Calculated properties

YAu2Al4Si in P4/nmm, neutral Al-on-Au antisite defect (Al_Au) (8-fold site), supercell of 32 atoms | v2-sregTM | DOS near E_F (about ±0.4 eV): 0.272 states/eV per atom
TiNbO4 in Cm | r2SCAN (remark: doubtful: the average over energy may be far from the value at the Fermi level itself, and can even change the other way) | DOS near E_F (about ±0.4 eV): 0.480 states/eV per atom
Au3Ag2In in Pmmn, (100) face, thickness t = 7.2 Å | HSE06 (remark: doubtful) | vacuum work function: 4.68 eV
MnP-type iridium monosilicide, (010) face, thickness t = 4.9 Å | PBEsol | vacuum work function: 5.09 eV; vs measured: IrSi (Pnma): work function = 5.08 eV (photoemission in UHV)
MnRh5Se8 in I-4m2, Mo replacing Rh (Mo_Rh) (4-fold site), 1 of 10 replaced | SCAN+rVV10 (remark: doubtful) | DOS near E_F (about ±0.4 eV): 0.451 states/eV per atom | electron spin polarization in an energy window around E_F: -0.89 % | M_tot per cell: 8.55 Bohr magnetons | maximum spin magnetic moment on a single atom: 3.970 Bohr magnetons
TbNi2P2 in I4/mmm, (100) face, thickness t = 5.7 Å | PBEsol+DMFT | highest long-lived on-site d-electron moment in the paramagnetic (PM) phase: 0.060 Bohr magnetons | largest unscreened (instantaneous) d-shell local moment: 0.984 Bohr magnetons | m*/m_band: 1.166
wurtzite AlN in P63mc, Pt substituting for Al, 1 in 36 | PET-OMat-S (machine-learned potential) | substitution energy E_sub: 7.69 eV
FePtPdNi in R3m | PET-OMat-S (machine-learned potential) | V/N: 13.7 Å³ per atom
Ca3STe2 in P-3m1, neutral Li interstitial (Li_i), supercell of 24 atoms | PBEsol | maximum host-atom displacement: 0.211 Å
B3Si in Imma | mTASK | computed largest spacing between adjacent energy levels near the Fermi level: 1.680 eV | computed ε(lowest unoccupied) − ε(highest occupied): 1.680 eV; vs measured: band gap = 2.0 eV (diffuse reflectance)
RhCo3Pt, (11-20) film, t ≈ 8 Å, outermost Rh atoms replaced with Ni | HSE06 | DOS near E_F (about ±0.2 eV): 0.278 states/eV per atom | electron spin polarization in an energy window around E_F: 0.48 % | maximum spin magnetic moment on a single atom: 2.325 Bohr magnetons
TiMnGaC in P6_3mc, (10-10) face, thickness t = 12.8 Å | r2SCAN | net magnetic moment μ: 0.74 Bohr magnetons per atom
YAu2Ga2 in P4/nmm | PBEsol | E_f: -0.65 eV atom⁻¹
Y2Co2Zn in P4/mbm, neutral Co-site vacancy (V_Co), supercell of 30 atoms | HSE06 | DOS near E_F (about ±0.4 eV): 0.527 states/eV per atom | electron spin polarization in an energy window around E_F: -12.84 % | M_tot per cell: 10.12 Bohr magnetons | maximum spin magnetic moment on a single atom: 1.750 Bohr magnetons
Y5Sc4Rh4 in I4/m, (101) surface, 11.8 Å film | PET-MAD-S 1.6 (machine-learned potential) | specific surface energy: 1.21 J/m²
Sn2SbSe4 in Fdd2 | PET-OMAD-S (machine-learned potential) | E_f: -0.31 eV atom⁻¹